At the AM05 level, cubic indium(III) phosphide in F-43m, #216 shows a calculated direct gap Eg,dir of 0.681 eV. Measurements on it find a band gap of 1.34 eV (298 K). At the PBEsol level, the (010) orthorhombic calcium magnesium silicide surface in Pnma, #62 (film 6.6 angstroms in thickness) (remark: doubtful: the gap is so narrow that the bands may be crossed or inverted) shows a calculated direct gap Eg,dir of 0.240 eV. In experiments on bulk CaMgSi (Pnma), the band gap is 0.26 eV (photoemission). At the HSE06 level, hexagonal zinc telluride in P6422, #181 shows a calculated direct gap Eg,dir of 1.342 eV. In experiments on ZnTe (F-43m), the band gap is 2.3 eV (300 K). According to PBE, the (11-20) trigonal ordered Ga0.5Al0.5N surface in P3m1, #156 (film 7.9 angstroms in thickness) has a calculated direct gap Eg,dir of 2.219 eV. According to HSE06, rhombohedral PbSnSSe in R3m, #160 has a calculated direct gap Eg,dir of 0.439 eV. At the RPBE level, the (100) monoclinic Sr2MgB2O6 surface in C2/m, #12 (film 3.9 angstroms in thickness) shows a calculated direct gap Eg,dir of 3.067 eV. Experimentally, bulk Sr2MgB2O6 (C2/m) has an optical gap of 7.21 eV (single crystal, UV cut-off edge in transmission). According to r²SCAN, the (001) surface of GeO2 in Pa-3 (7.1 Å film) has a calculated direct gap Eg,dir of 2.011 eV. When bulk GeO2 (rutile, P42/mnm) is measured, the band gap is 4.68 eV. At the WC level, the (001) monoclinic GeSiN2O surface in P21, #4 (film 4.8 angstroms in thickness) shows a calculated direct gap Eg,dir of 2.888 eV. At the LDA level, orthorhombic PbGeSSe in Pmn21, #31 shows a calculated direct gap Eg,dir of 0.327 eV. At the WC level, the (010) surface of AgInS2 in Pna21 (12.3 Å film) shows a calculated direct gap Eg,dir of 1.014 eV. Experimentally, bulk AgInS2 (Pna21) has a band gap of 2.01 eV (10 K, photoluminescence). At the HSE06@PBE level, Cs2PdI6 in I4/mmm shows a calculated direct gap Eg,dir of 1.493 eV. According to PBE+D3(BJ), a two-dimensional crystal of monoclinic Mg2SnBr6 in C2/m, #12 (2 monolayers) has a calculated direct gap Eg,dir of 3.041 eV. At the rSCAN level, the (11-20) surface of AlBN2 in R3m (5.7 Å film) shows a calculated direct gap Eg,dir of 3.276 eV. At the HSEsol level, α-SnS in Pnma shows a calculated direct gap Eg,dir of 1.567 eV. Experiment gives it a smallest direct gap of 1.23 eV (20 K, photoreflectance). According to HSE06, a two-dimensional crystal of monoclinic ordered Sb2S0.5Se0.5Te2 in C2/m, #12 (2 monolayers) has a calculated direct gap Eg,dir of 0.721 eV. At the HSE06@PBE level, cubic magnesia in F-43m, #216 shows a calculated direct gap Eg,dir of 5.405 eV. Experiment gives MgO (Fm-3m) a band gap of 7.8 eV. According to MS2, the (100) monoclinic TeSe surface in C2, #5 (film 16.7 angstroms in thickness) has a calculated direct gap Eg,dir of 0.596 eV. Experimentally, bulk Se0.5Te0.5 (alloy, P3121) has an optical gap of 0.75 eV (approximate, nominal composition, optical absorption). According to HSE06@PBE, the (100) orthorhombic TaNbO5 surface in Pmn21, #31 (film 9.6 angstroms in thickness) has a calculated direct gap Eg,dir of 4.238 eV. At the HSE06@PBE level, tetragonal Rb5H4Cl in I4/mmm, #139 shows a calculated direct gap Eg,dir of 3.780 eV. At the vdW-DF level, the (110) B3 magnesium selenide surface (film 10.5 angstroms in thickness) shows a calculated direct gap Eg,dir of 2.760 eV. Experiment gives bulk MgSe (zincblende, F-43m) a band gap of 4.0 eV. According to LDA, a two-dimensional crystal of Janus SnSSe (3 monolayers) has a calculated direct gap Eg,dir of 0.929 eV. According to PBEsol, rhombohedral GeSb2S2Te2 in R3m, #160 has a calculated direct gap Eg,dir of 0.574 eV. According to HSE06, a sheet of ZrTiP2Cl2 in Pm (3 layers) (remark: doubtful: the run may have ended in a false, metastable or unconverged electronic or spin state) has a calculated direct gap Eg,dir of 1.176 eV. According to HSE06@PBE, trigonal PbZrBr6 in P312, #149 has a calculated direct gap Eg,dir of 3.901 eV.